Q: What does MACE-MPA-0 (machine-learned potential) give for rhombohedral CrFe$_3$S$_6$ (R$\bar{3}$, rhombohedral)?
A: The cell volume per atom is 15.4 A^3/atom.

Task: estimate the PET-MAD-S 1.6 (machine-learned potential) result for tetragonal Li$_2$CaAsP (I4mm, tetragonal).
Answer: B$_0$ 49 GPa

Task: estimate the HSE06 result for Cu2ZnSiS4 (Pmn21) (+0.75% uniaxial strain along [001]).
Answer: length of lattice vector a 7.332 Å, b-axis lattice constant 6.459 Å, c-axis lattice parameter 6.198 Å, theoretical density 3.946 g/cm3, average nearest-neighbor distance 2.205 Å and d$_{min}$(Zn–first shell) 2.333 Å
Experimentally, Cu2ZnSiS4 (Pmn21) has a = 7.437, b = 6.4, c = 6.139 Å (296 K, diffraction, on the paper's own axes). Experimentally, unstrained Cu2ZnSiS4 (wurtz-stannite, Pmn21) has a density of 3.968 g/cm³ (300 K, X-ray).

Q: What does HSE06 give for orthorhombic SrSc$_2$S$_3$O (Cmc2$_1$, orthorhombic) (biaxial ε$_∥$ = +2.25%, (001) plane)?
A: The cell volume per atom is 20.2 A^3/atom.

Q: What does SevenNet-l3i5 (machine-learned potential) give for tetragonal Hf$_5$MoNi$_4$ (P4/mmm, tetragonal)?
A: The cell volume per atom is 16.6 A^3/atom.

Task: estimate the PBEsol result for trigonal SrIr$_2$O$_6$ (P$\bar{3}$1m, trigonal) (uniaxial ε_[0001] = +2.25%, ε$_⊥$ = 0).
Answer: mean density of states in a window of roughly ±0.2 eV centred on E$_F$ 0.780 states/eV per atom, spin polarization around the Fermi energy 19.98 %, highest spin magnetic moment among all atomic sites 0.438 Bohr magnetons, strain energy 1.267 meV/atom and uniaxial stress (tension positive) 1.793 GPa

Q: What does HSE06 give for cubic Zr$_3$NbN (Pm$\bar{3}$m, cubic)?
A: The theoretical E$_{gap}$ is 0.00 eV.

Q: What does r²SCAN+rVV10 give for Mo4Se2TeS5 (Cm) (on the lattice of Zr4Se2TeS5)?
A: The average nearest-neighbor distance is 2.410 Å and the average distance from the Mo site to its 6 nearest neighbors is 2.595 Å.